Within PBE0@PBE, W₄Se₅Te₃ (P3m1) ((0001) in-plane biaxial strain of -3.6%, no out-of-plane cell relaxation) is found to have a theoretical band gap of 1.62 eV.
Within vdW-DF-C09, full-Heusler MnRh₂Ti is found to have a density of states within about 0.2 eV of the Fermi level of 0.337 states/eV per atom, a spin polarisation near the Fermi level of -18.17 % and a largest spin moment on one atom of 3.627 μB.
SrTl (Pm3̄m) was studied in PBE+D3, where its elastic constant C44 equals 21.53 GPa, its Poisson's ratio (Hill average) equals 0.243, its longitudinal speed of sound in a polycrystal equals 2.442 km/s, its transverse speed of sound in a polycrystal equals 1.423 km/s and its elastic Debye temperature equals 145.0 K.
Within r²SCAN, GeSi₃ (C2/m) (at a pressure of 3 GPa) is found to have a longest distance from Ge to its first shell of neighbours of 2.414 Å and a change in volume of -3.030 %.
hexagonal close-packed Zr (-3% (101̄0) biaxial strain) was studied in PET-OMat-S (machine-learned potential) (remark: without LO-TO splitting), where its top optical phonon equals 158 cm⁻¹.
TaNb₂P₃ (Cm) was studied in GGA-PBE, where its energy of formation equals -1.01 eV per atom.
Pd₂Au₃Cu₂Si₃ (P2/m) (+0.8% [010] uniaxial strain) was studied in MACE-MPA-0 (machine-learned potential), where its energy relative to the unstrained cell equals 0.191 meV/atom and its uniaxial stress, positive in tension equals 0.465 GPa.
Li2TiMoO6 (R3) (+3% biaxial strain in the (11-20) plane) was studied in PET-OMAD-S+D3(BJ) (machine-learned potential), where its energy relative to the unstrained cell equals 12.61 meV/atom and its mean in-plane stress, positive in tension equals 6.540 GPa.
Hg₂Zn₄Se₃Te₃ (P3m1) was studied in SevenNet-l3i5 (machine-learned potential), where its energy of formation equals -0.42 eV per atom.
Sc₃Fe₂AlO₉ (Cmmm) was studied in LAK, where its net moment equals 0.51 μB per atom.
SnSi₇C₈ (Cm) (shear strain of +4.5% between the [001] and [010] directions) was studied in r²SCAN, where its hole mass (harmonic mean over directions) equals 0.695 m_e, its energy relative to the unstrained cell equals 12.51 meV/atom and its shear stress equals 8.108 GPa.
Within PBE+D4, GaAs (P6₃mc) (lattice parameters set to GaP values) (remark: without LO-TO splitting) is found to have a top optical phonon of 309 cm⁻¹. In the lab, GaAs (P63mc) shows a highest zone-centre phonon of 267 cm⁻¹ (nanostructure, Raman scattering at room temperature).
A 2D sheet of CuI was studied in GFN1-xTB (tight binding), where its lowest optical phonon at the zone centre (negative if imaginary) equals 22.55 cm⁻¹.
Hg₂SSe (Amm2) was studied in rev-vdW-DF2, where its density of states within about 0.2 eV of the Fermi level equals 0.380 states/eV per atom and its mean Fermi velocity equals 6.163 10⁵ m/s.
Within GGA-PBEsol, Ge-IV (remark: doubtful: it includes the strain energy of another functional's geometry) is found to have an energy relative to the lonsdaleite structure of 95.05 meV/atom.
CdZnSSe (P3m1) was studied in GGA-PBEsol, where its theoretical band gap equals 0.44 eV. In the lab, Cd0.5Zn0.5S0.5Se0.5 (wurtzite, P63mc) shows a band gap of 2.45 eV (film, 300 K, optical transmission).